Computed values

With GGA-PBEsol, we obtain for AuInSn (Cm, monoclinic) an E_f of -0.2 eV/atom. With SevenNet-l3i5 (machine-learned potential), we obtain for Fe3AlO6 (R3, rhombohedral) (under uniaxial strain of +1.6% in the [0001] direction, other dimensions fixed) a total energy per atom referenced to zero strain of 2.149 meV atom⁻¹ and a uniaxial normal stress (compression negative) of 4.327 GPa. With GGA-PBEsol, we obtain for Rb2TeO3 (C2/m) (-1% biaxial strain in the (010) plane) a total energy per atom referenced to zero strain of 0.710 meV atom⁻¹ and a half-trace of the in-plane stress tensor (compression negative) of -0.379 GPa. With GGA-PBE, we obtain for Fe4CoPtNi4 (Pm, monoclinic) (under biaxial strain of +3% in the (001) plane) a magnetization M of 1.6 μ_B/atom. With rigid-ion Morse (force field), we obtain for MgZn3O4 (P3m1, trigonal) (under biaxial strain of +0.8% in the (0001) plane) a V/N of 12 Å³/atom. Calculations on RuRhGa2 (Fm-3m) (on the lattice of RuCoGa2) with MS2 yield a mean density of states in a window of roughly ±0.2 eV centred on EF of 0.233 states/eV per atom and a mean magnitude of the group velocity on the Fermi surface of 9.376 10⁵ m/s. Calculations on PbBiFeTiO6 (Imm2, orthorhombic) (+3% biaxial strain parallel to (001), zero out-of-plane strain) with r²SCAN yield a largest atomic spin magnetic moment of 4.023 μ_B, a total energy per atom referenced to zero strain of 18.84 meV atom⁻¹ and a half-trace of the in-plane stress tensor (compression negative) of 7.410 GPa. Calculations on Hf2TaNbC4 (P4mm, tetragonal) with GGA-PBE yield a mean density of states in a window of roughly ±0.4 eV centred on EF of 0.273 states/eV per atom. With GFN1-xTB (tight binding), we obtain for WZrS4 (P-6m2, hexagonal) (+3% biaxial strain parallel to (0001), zero out-of-plane strain) (remark: doubtful: it relaxed to a cell whose proportions differ from the given one's by over 8%) a mean density of states in a window of roughly ±0.2 eV centred on EF of 0.203 states/eV per atom, a total energy per atom referenced to zero strain of 20.47 meV atom⁻¹ and a half-trace of the in-plane stress tensor (compression negative) of 5.429 GPa. Calculations on ScAsO4 (I-4) (on the lattice of ScPO4) with GGA-PBEsol yield a lowest optical-branch frequency at the BZ center (negative for an imaginary mode) of 69.31 cm^-1, an average high-frequency dielectric constant of 2.489, a zero-frequency electronic refractive index (directional average) of 1.577 and a signed birefringence (nε − nω) of -0.013. With GGA-PBEsol, we obtain for Ni3In2PBr (R3m, rhombohedral) (under biaxial strain of -2% in the (0001) plane) a calculated energy gap of 0.0 eV. With rigid-ion Morse (force field), we obtain for karrooite (MgTi2O5) (Cmcm, orthorhombic) (+3% biaxial strain parallel to (001), zero out-of-plane strain) a total energy per atom referenced to zero strain of 24.73 meV atom⁻¹ and a half-trace of the in-plane stress tensor (compression negative) of 10.39 GPa. With r²SCAN, we obtain for CaWO4 (I4_1/amd, tetragonal) a bulk modulus of 81 GPa. When CaWO4 (scheelite, I41/a) is measured, the bulk modulus is 77 GPa (powder, high-pressure X-ray diffraction). Calculations on Ge5HfN8 (I-4, tetragonal) with GGA-PBEsol yield a calculated lowest direct bandgap of 1.109 eV. With r²SCAN, we obtain for beta1-Cu3Al a V/N of 12 Å³/atom. With GGA-PBE, we obtain for Ti2CuAl (Cmmm) (at 6 GPa) a mean density of states in a window of roughly ±0.2 eV centred on EF of 1.012 states/eV per atom and a mean magnitude of the group velocity on the Fermi surface of 3.052 10⁵ m/s. With DFT-LDA, we obtain for L12 PdAu3 (Pm-3m) a mean density of states in a window of roughly ±0.2 eV centred on EF of 0.329 states/eV per atom and a mean magnitude of the group velocity on the Fermi surface of 8.381 10⁵ m/s. With GGA-PBEsol, we obtain for TiTaAl6 (C2/m, monoclinic) (+2% biaxial strain parallel to (001), zero out-of-plane strain) an average nearest-neighbor distance of 2.725 angstrom, a minimum distance from Ti to its nearest neighbors of 2.716 angstrom and a distance from Ti to its farthest first-shell neighbor of 2.929 angstrom. Calculations on SiSn (Cm, monoclinic) with PET-OMat-S (machine-learned potential) yield a V/N of 28 Å³/atom. With SevenNet-0 (machine-learned potential), we obtain for Zn3Ge3P4F4 (Imm2, orthorhombic) (remark: doubtful: it relaxed to a cell whose proportions differ from the given one's by over 8%; without LO-TO splitting) a highest Γ-point phonon frequency of 348 cm^-1. With PET-OMat-S (machine-learned potential), we obtain for Fe3CoB4 (Pm) a lowest optical-branch frequency at the BZ center (negative for an imaginary mode) of 196.0 cm^-1. With GW (G0W0 from PBE), we obtain for WMoO4 (Cm, monoclinic) a calculated energy gap of 1.5 eV. Calculations on LiSrTiH6 (F-43m, cubic) with GGA-PBEsol yield a V/N of 12 Å³/atom. Calculations on TiSiO4 (F-43m, cubic) (lattice fixed to that of ZrSiO4) with HSE03 yield a calculated lowest direct bandgap of 4.868 eV. With PET-OMat-S (machine-learned potential), we obtain for TiMoN2 (P3m1, trigonal) a V/N of 12 Å³/atom. Calculations on zinc-blende GaAs ([110]–[001] shear strain: +6.75%) with Tersoff (force field) (remark: without LO-TO splitting) yield a highest Γ-point phonon frequency of 351 cm^-1. Experimentally, unstrained GaAs (F-43m) has a highest zone-centre phonon of 267.5 cm⁻¹ (zone-centre TO phonon). Calculations on CoCu (P-6m2, hexagonal) with AM05 yield a calculated energy gap of 0.0 eV. With GGA-PBE, we obtain for Ni2MnHg (Fm-3m, cubic) (lattice fixed to that of Ni2MnIn) a magnetization M of 1.1 μ_B/atom. Calculations on AuTlSe2 (I-4m2, tetragonal) (under biaxial strain of -0.5% in the (001) plane) with GGA-PBEsol yield a mean density of states in a window of roughly ±0.2 eV centred on EF of 0.686 states/eV per atom, a mean magnitude of the group velocity on the Fermi surface of 4.427 10⁵ m/s, a total energy per atom referenced to zero strain of 0.095 meV atom⁻¹ and a half-trace of the in-plane stress tensor (compression negative) of -0.099 GPa. Calculations on K2AgI3 (P-3m1, trigonal) with PBE0 yield a calculated energy gap of 4.1 eV. With revPBE, we obtain for InGaAsSb (R3m, rhombohedral) (under biaxial strain of +3.6% in the (0001) plane) a mean density of states in a window of roughly ±0.2 eV centred on EF of 0.110 states/eV per atom, a total energy per atom referenced to zero strain of 20.56 meV atom⁻¹ and a half-trace of the in-plane stress tensor (compression negative) of 2.633 GPa. Calculations on Pt2Ru2GeSi3 (Pm) (-3% biaxial strain in the (001) plane) with PET-OMAD-S (machine-learned potential) yield a V/N of 14 Å³/atom.